According to DFT (LDA), GeSiO4 (P2_1/c) (biaxial ε∥ = -2.4%, (010) plane) has a calculated energy band gap of 2.9 eV. At the rev-vdW-DF2 level, GeSi2C2 (R3m) shows a lattice constant a of 2.911 Å, a cell length c of 53.24 Å, a volumetric mass density of 3.897 g cm⁻³, a ⟨dNN⟩ of 1.912 Å, a minimum first-shell distance around Si of 1.817 Å and a maximum distance from Si to its first-shell neighbors of 1.965 Å. According to DFT (PBEsol), Pb3Zr2HfO9 (Pm) has an average nearest-neighbor distance at the 5-coordinate Hf site of 2.062 Å. At the DFT (LDA) level, grattarolaite (Fe3PO7) (biaxial ε∥ = -2.4%, (0001) plane) (remark: not the ground state) shows a largest single-site spin moment (m_max) of 4.162 μ_B. Experiment gives unstrained Fe3PO7 (rhombohedral, non-centrosymmetric, R3m) an ordered moment of 4.3 μB (powder, for Fe). At the DFT (PBE) level, Hf2ZrFe6Ni3 (R-3m) shows an E_form of -0.1 eV atom⁻¹. According to DFT (PBEsol), AgPbAs (P4_2/mmc) has a softest optical mode frequency at q = 0 (negative if unstable) of -65.15 1/cm. At the PBE+D3 level, GaAlO3 (R3m) shows a hole effective mass (harmonic mean over directions) of 0.785 mₑ. According to HSE06@PBE, SnPbO2 (Cmc2_1) has a calculated energy band gap of 2.2 eV. At the DFT (PBEsol) level, Ba2TiNbO6 (P4/mmm) shows a mean atomic volume of 13 Å3/atom. At the DFT (r2SCAN) level, TmAu (Pm-3m) (remark: doubtful: the average over energy may be far from the value at the Fermi level itself, and can even change the other way) shows a density of states within about 0.2 eV of the Fermi energy of 3.975 states/eV per atom, an avg. Fermi velocity vF of 1.234 10⁵ m/s and a degree of spin polarisation around EF of -86.34 %. According to CHGNet 0.3.0 (machine-learned potential), monoclinic Cu2GeS3 (biaxial ε∥ = +2%, (001) plane) has a ΔE vs. the undeformed cell of 2.342 meV atom⁻¹ and an average in-plane stress (σxx + σyy)/2 (tensile > 0) of 1.124 GPa. At the MACE-MPA-0 (machine-learned potential) level, Zn5S4Se (R3m) shows a G_Hill of 30.15 GPa, a Young's modulus (Voigt–Reuss–Hill average) of 78.57 GPa, an elastic stiffness coefficient c11 of 109.8 GPa, an elastic stiffness coefficient c12 of 51.32 GPa, an elastic stiffness coefficient c13 of 36.97 GPa and an elastic stiffness coefficient c33 of 127.8 GPa. At the revTPSS level, Hf2TiVN4 (P4mm) (remark: doubtful: it includes the strain energy of another functional's geometry) shows an E_form of -1.6 eV atom⁻¹. According to HSE06@PBE, alpha-cristobalite GaPO4 has a calculated minimum direct band gap of 6.272 eV. As measured, GaPO4 (P3121) has a band gap of 7.1 eV. At the PBEsol+D3(BJ) level, GaP (cell parameters taken from GaAs) (remark: without LO-TO splitting) shows a highest optical phonon frequency at Γ of 318 1/cm. Experiment gives unstrained GaP (zinc blende, F-43m) a highest zone-centre phonon of 367 cm⁻¹ (Raman spectroscopy). At the DFT (PBE) level, NaHgHBr2 (Pmmm) (at 5 GPa) shows a lattice constant a of 3.582 Å, a cell parameter along the b axis of 3.694 Å, a cell length c of 7.892 Å, a volumetric mass density of 6.112 g cm⁻³, a ⟨dNN⟩ of 2.504 Å and an average nearest-neighbor distance at the 2-coordinate Hg site of 1.791 Å.